Simulation summary

Calculations on Br3ClCs2Hg (space group Immm) (biaxially strained by +0.5% in the (100) plane) with LDA yield a cell volume per atom of 35.6 Å³/atom. With MACE-MPA-0 (machine-learned potential), we obtain for Ni2V (space group Cmcm) a cell volume per atom of 11.6 Å³/atom. In experiments on Ni2V (Immm), the volume is 11.57 Å³/atom (diffraction). Calculations on ScRuSi (space group P-62m) with SevenNet-l3i5 (machine-learned potential) yield a cell volume per atom of 15.5 Å³/atom. Calculations on Be4SeTe3 (space group Amm2) (biaxially strained by +1% in the (010) plane) with HISS yield a cell volume per atom of 22.2 Å³/atom. Calculations on Al3P5Sb2 (space group I-4m2) (external pressure of 3 GPa) with PET-OMat-S (machine-learned potential) yield a cell volume per atom of 22.9 Å³/atom. With r2SCAN+rVV10, we obtain for W2SSe3 (space group P3m1) a cell volume per atom of 20.0 Å³/atom. Calculations on Cs2HfF6 (space group P-3m1) with r2SCAN yield a cell volume per atom of 19.5 Å³/atom. When Cs2HfF6 (P-3m1) is measured, the volume is 19.65 Å³/atom (diffraction). With r2SCAN, we obtain for Al4PAs2Sb (space group R3m) (+3% uniaxial strain along [0001]) a cell volume per atom of 24.2 Å³/atom. Calculations on MoSbBi (space group I4/mmm) with rVV10 yield a cell volume per atom of 26.5 Å³/atom. Calculations on L12 FePt3 (under uniaxial strain of +3% in the [110] direction) with PBEsol (remark: not the ground state) yield a cell volume per atom of 14.5 Å³/atom. When unstrained FePt3 (Pm-3m) is measured, the volume is 14.42 Å³/atom (diffraction). With vdW-DF-cx, we obtain for CuHf4Pt (space group P4/mmm) a cell volume per atom of 18.6 Å³/atom. Calculations on perovskite LaO3Sc with HSE06 yield a cell volume per atom of 13.3 Å³/atom. Experimentally, it has a volume of 13.31 Å³/atom (diffraction).